Computed values

* monoclinic ordered Ge0.5Si2.5N4 (#6), +2.4% biaxial (010) strain at constant perpendicular cell length: DFT (LDA) (remark: doubtful) mean electron mass 0.76 m_e
* rhombohedral SrCd4S5 (#166), pressurized to 6 GPa: MACE-MPA-0 (machine-learned potential) volume 20.5 Å³/atom
* monoclinic SrCaCd4P4 (#12): DFT-PBEsol hole mass (harmonic mean over directions) 0.165 m_e, shear modulus (Hill average) 37.27 GPa, Young's modulus (Hill average) 93.11 GPa, Poisson's ratio (Hill average) 0.249, longitudinal speed of sound in a polycrystal 4.632 km/s
* tetragonal Cu2CdZnO4 (#123): DFT-PBEsol bulk modulus 176 GPa
* tetragonal MgScSe2I (#119): GW (G0W0@PBE) computed smallest direct gap 3.243 eV
* hexagonal WSeTe (#186), -1% axial strain in the [11-20] direction: GW (G0W0@PBE) computed smallest direct gap 1.772 eV
* PtCo2Si3 (P4/mmm): PET-OMat-S (machine-learned potential) volume 12.0 Å³/atom
* tetragonal Fe6CoPt (#123): PET-OMat-S (machine-learned potential) elastic constant C44 108.6 GPa, Poisson's ratio (Hill average) 0.310, longitudinal speed of sound in a polycrystal 5.133 km/s, transverse speed of sound in a polycrystal 2.691 km/s, elastic Debye temperature 387.8 K
* Fe2Mn3O8 (Cmce): PBE+U volume 11.2 Å³/atom
* α-MoO3 (Pnma), +1% uniaxial strain along [100]: rev-vdW-DF2 volume 12.9 Å³/atom; vs measured: unstrained MoO3 (Pnma): volume 12.68 Å³/atom (293 K, diffraction)
* HfTiW2O10 (Pmm2): DFT-r2SCAN (remark: doubtful: it includes the strain energy of another functional's geometry) energy of formation -2.76 eV/atom
* orthorhombic Ba2SrHf3O9 (#65), pressurized to 5 GPa: PET-OMat-S (machine-learned potential) volume 14.2 Å³/atom
* TaNbO5 (Pm), +1.5% biaxial strain in the (001) plane, other dimensions held: DFT-PBEsol computed band gap 1.52 eV
* monoclinic CuAsBr4 (#12), pressurized to 1 GPa: PBE+D3(BJ) (remark: without LO-TO splitting) top optical phonon 225 cm-1
* trigonal Cd3SSe2 (#164): PET-MAD-S 1.6 (machine-learned potential) volume 22.0 Å³/atom
* monoclinic Ge2Sb2S2Te3 (#8): DFT-r2SCAN mean electron mass 0.13 m_e
* trigonal NbZr2O6 (#164), (0001) biaxial strain, ε = +2.4%: WC (remark: doubtful: the average over energy may be far from the value at the Fermi level itself, and can even change the other way) density of states within about 0.2 eV of the Fermi level 0.656 states/eV per atom
* TaNbP2 (P-6m2): DFT-PBE energy of formation -1.00 eV/atom
* B2 MnZn (Pm-3m), -3.6% biaxial strain in the (001) plane: DFT-PBEsol density of states within about 0.4 eV of the Fermi level 0.639 states/eV per atom, largest spin moment on one atom 3.339 μB; vs measured: unstrained Mn0.50Zn0.50 (alloy, β1, CsCl type, Pm-3m): ordered moment 3.4 μB (for Mn, canted, total Mn moment, neutron diffraction)
* CoGe2 (I4/mmm): DFT-PBE density of states within about 0.2 eV of the Fermi level 0.571 states/eV per atom, mean Fermi velocity 4.970 10⁵ m/s
* PbHgSSe (R3m): DFT (LDA) hole mass (harmonic mean over directions) 0.492 m_e
* trigonal Cd3Se2Te (#156): PBEsol+D3(BJ) volume 28.9 Å³/atom
* 3C-silicon carbide (#216), (110) biaxial strain, ε = +3%: PBE+D4 volume 10.8 Å³/atom; vs measured: unstrained SiC (F-43m): volume 10.35 Å³/atom (diffraction)
* Al2TaNbO8 (Cm): DFT-PBE energy of formation -2.91 eV/atom